Y2TiPt3Ga4 (P-4m2) was studied in r2SCAN (remark: metallic, and in good metals electrons carry most of the heat), where its bulk over shear modulus equals 4.77, its longitudinal sound speed equals 4.07 km/s, its transverse sound speed equals 1.65 km/s, its mean sound speed equals 1.87 km/s, its Debye temperature equals 210 K and its minimum lattice thermal conductivity equals 0.59 W/(m K).
Within r2SCAN, LaRh6Ge3Sb (P-6m2) (remark: metallic, and in good metals electrons carry most of the heat) is found to have a bulk over shear modulus of 2.48, a longitudinal sound speed of 5.26 km/s, a transverse sound speed of 2.69 km/s, a mean sound speed of 3.01 km/s, a Debye temperature of 353 K and a minimum lattice thermal conductivity of 0.91 W/(m K).
Within r2SCAN, ScPdSn (P-62m) (remark: metallic, and in good metals electrons carry most of the heat) is found to have a bulk over shear modulus of 2.15, a longitudinal sound speed of 4.89 km/s, a transverse sound speed of 2.62 km/s, a mean sound speed of 2.92 km/s, a Debye temperature of 324 K and a minimum lattice thermal conductivity of 0.78 W/(m K).
Cs2OsF6 (P-3m1) was studied in r2SCAN, where its bulk over shear modulus equals 2.22, its longitudinal sound speed equals 2.69 km/s, its transverse sound speed equals 1.43 km/s, its mean sound speed equals 1.60 km/s, its Debye temperature equals 179 K and its minimum lattice thermal conductivity equals 0.44 W/(m K).
NbSeO5 (P1) was studied in r2SCAN+rVV10, where its bulk over shear modulus equals 1.43, its longitudinal sound speed equals 4.44 km/s, its transverse sound speed equals 2.67 km/s, its mean sound speed equals 2.95 km/s, its Debye temperature equals 368 K and its minimum lattice thermal conductivity equals 0.96 W/(m K).
Ti2Ni3Pt3 (Pmmm) was studied in r2SCAN (remark: metallic, and in good metals electrons carry most of the heat), where its bulk over shear modulus equals 2.03, its longitudinal sound speed equals 5.40 km/s, its transverse sound speed equals 2.94 km/s, its mean sound speed equals 3.28 km/s, its Debye temperature equals 413 K and its minimum lattice thermal conductivity equals 1.1 W/(m K).
Within r2SCAN, ScNi2IrB (P4/mmm) (remark: metallic, and in good metals electrons carry most of the heat) is found to have a bulk over shear modulus of 3.09, a longitudinal sound speed of 5.38 km/s, a transverse sound speed of 2.56 km/s, a mean sound speed of 2.88 km/s, a Debye temperature of 369 K and a minimum lattice thermal conductivity of 1.1 W/(m K).
Within r2SCAN+rVV10, orthorhombic silicon diphosphide (Pbam) is found to have a bulk over shear modulus of 1.40, a longitudinal sound speed of 4.59 km/s, a transverse sound speed of 2.77 km/s, a mean sound speed of 3.07 km/s, a Debye temperature of 333 K and a minimum lattice thermal conductivity of 0.75 W/(m K).
Within r2SCAN, Mg6MnGa2 (Cm) (remark: metallic, and in good metals electrons carry most of the heat) is found to have a bulk over shear modulus of 1.89, a longitudinal sound speed of 5.04 km/s, a transverse sound speed of 2.80 km/s, a mean sound speed of 3.12 km/s, a Debye temperature of 345 K and a minimum lattice thermal conductivity of 0.81 W/(m K).
Y4TeS2 (R-3m) was studied in r2SCAN+rVV10 (remark: metallic, and in good metals electrons carry most of the heat), where its bulk over shear modulus equals 1.79, its longitudinal sound speed equals 5.02 km/s, its transverse sound speed equals 2.84 km/s, its mean sound speed equals 3.15 km/s, its Debye temperature equals 319 K and its minimum lattice thermal conductivity equals 0.69 W/(m K).
LaAl3Si2 (P6/mmm) was studied in r2SCAN (remark: metallic, and in good metals electrons carry most of the heat), where its bulk over shear modulus equals 1.94, its longitudinal sound speed equals 5.99 km/s, its transverse sound speed equals 3.31 km/s, its mean sound speed equals 3.69 km/s, its Debye temperature equals 413 K and its minimum lattice thermal conductivity equals 0.99 W/(m K).
Within r2SCAN, ThOs2Ge2 (I4/mmm) (remark: metallic, and in good metals electrons carry most of the heat) is found to have a bulk over shear modulus of 2.12, a longitudinal sound speed of 4.60 km/s, a transverse sound speed of 2.48 km/s, a mean sound speed of 2.77 km/s, a Debye temperature of 312 K and a minimum lattice thermal conductivity of 0.76 W/(m K).
Within r2SCAN, La2Pd3AlSi4 (P-4m2) (remark: metallic, and in good metals electrons carry most of the heat) is found to have a bulk over shear modulus of 2.23, a longitudinal sound speed of 5.40 km/s, a transverse sound speed of 2.86 km/s, a mean sound speed of 3.20 km/s, a Debye temperature of 360 K and a minimum lattice thermal conductivity of 0.88 W/(m K).
SrSi(AsO4)2 (C2/m) was studied in r2SCAN, where its bulk over shear modulus equals 1.38, its longitudinal sound speed equals 6.04 km/s, its transverse sound speed equals 3.67 km/s, its mean sound speed equals 4.06 km/s, its Debye temperature equals 520 K and its minimum lattice thermal conductivity equals 1.4 W/(m K).
manganotantalite (manganese(II) tantalate) was studied in r2SCAN+U, where its bulk over shear modulus equals 2.18, its longitudinal sound speed equals 5.56 km/s, its transverse sound speed equals 2.96 km/s, its mean sound speed equals 3.31 km/s, its Debye temperature equals 432 K and its minimum lattice thermal conductivity equals 1.2 W/(m K).
KMgAs (P4/nmm) was studied in r2SCAN+rVV10, where its bulk over shear modulus equals 1.57, its longitudinal sound speed equals 4.52 km/s, its transverse sound speed equals 2.65 km/s, its mean sound speed equals 2.94 km/s, its Debye temperature equals 294 K and its minimum lattice thermal conductivity equals 0.62 W/(m K).
Cu8Zn (I4/mmm) was studied in r2SCAN (remark: metallic, and in good metals electrons carry most of the heat), where its bulk over shear modulus equals 2.87, its longitudinal sound speed equals 5.03 km/s, its transverse sound speed equals 2.45 km/s, its mean sound speed equals 2.76 km/s, its Debye temperature equals 362 K and its minimum lattice thermal conductivity equals 1.1 W/(m K).
Ti3Zn3C (Fd-3m) was studied in r2SCAN (remark: metallic, and in good metals electrons carry most of the heat), where its bulk over shear modulus equals 1.44, its longitudinal sound speed equals 6.65 km/s, its transverse sound speed equals 4.00 km/s, its mean sound speed equals 4.42 km/s, its Debye temperature equals 552 K and its minimum lattice thermal conductivity equals 1.4 W/(m K).
Ga3Sn4 (C2/m) was studied in r2SCAN (remark: metallic, and in good metals electrons carry most of the heat), where its bulk over shear modulus equals 2.71, its longitudinal sound speed equals 3.50 km/s, its transverse sound speed equals 1.74 km/s, its mean sound speed equals 1.95 km/s, its Debye temperature equals 201 K and its minimum lattice thermal conductivity equals 0.47 W/(m K).
Experimentally, Nd (P63/mmc) has a transverse speed of sound of 1.6 km/s and a Debye temperature of 150 K (calorimetric, Debye fit near T = 0.3 theta). Experimentally, Nd (α-La type (dhcp), P63/mmc) has a longitudinal speed of sound of 2720 m/s. Within r2SCAN, face-centered cubic neodymium (remark: metallic, and in good metals electrons carry most of the heat) is found to have a bulk over shear modulus of 2.00, a longitudinal sound speed of 2.87 km/s, a transverse sound speed of 1.57 km/s, a mean sound speed of 1.76 km/s, a Debye temperature of 159 K and a minimum lattice thermal conductivity of 0.31 W/(m K).
Mg2Ni2RhO6 (C2/m) was studied in r2SCAN+U, where its bulk over shear modulus equals 1.71, its longitudinal sound speed equals 7.03 km/s, its transverse sound speed equals 4.03 km/s, its mean sound speed equals 4.48 km/s, its Debye temperature equals 619 K and its minimum lattice thermal conductivity equals 1.8 W/(m K).
ordered Ba1.5Sr0.5Au (C2/m) was studied in r2SCAN+rVV10 (remark: metallic, and in good metals electrons carry most of the heat), where its bulk over shear modulus equals 2.17, its longitudinal sound speed equals 2.02 km/s, its transverse sound speed equals 1.08 km/s, its mean sound speed equals 1.21 km/s, its Debye temperature equals 100 K and its minimum lattice thermal conductivity equals 0.18 W/(m K).
Co3Pt2Ga8 (Cmmm) was studied in r2SCAN (remark: metallic, and in good metals electrons carry most of the heat), where its bulk over shear modulus equals 2.58, its longitudinal sound speed equals 4.71 km/s, its transverse sound speed equals 2.38 km/s, its mean sound speed equals 2.67 km/s, its Debye temperature equals 323 K and its minimum lattice thermal conductivity equals 0.87 W/(m K).
Sr3Au2Ge2 (C2/m) was studied in r2SCAN (remark: metallic, and in good metals electrons carry most of the heat), where its bulk over shear modulus equals 2.03, its longitudinal sound speed equals 3.36 km/s, its transverse sound speed equals 1.83 km/s, its mean sound speed equals 2.04 km/s, its Debye temperature equals 201 K and its minimum lattice thermal conductivity equals 0.43 W/(m K).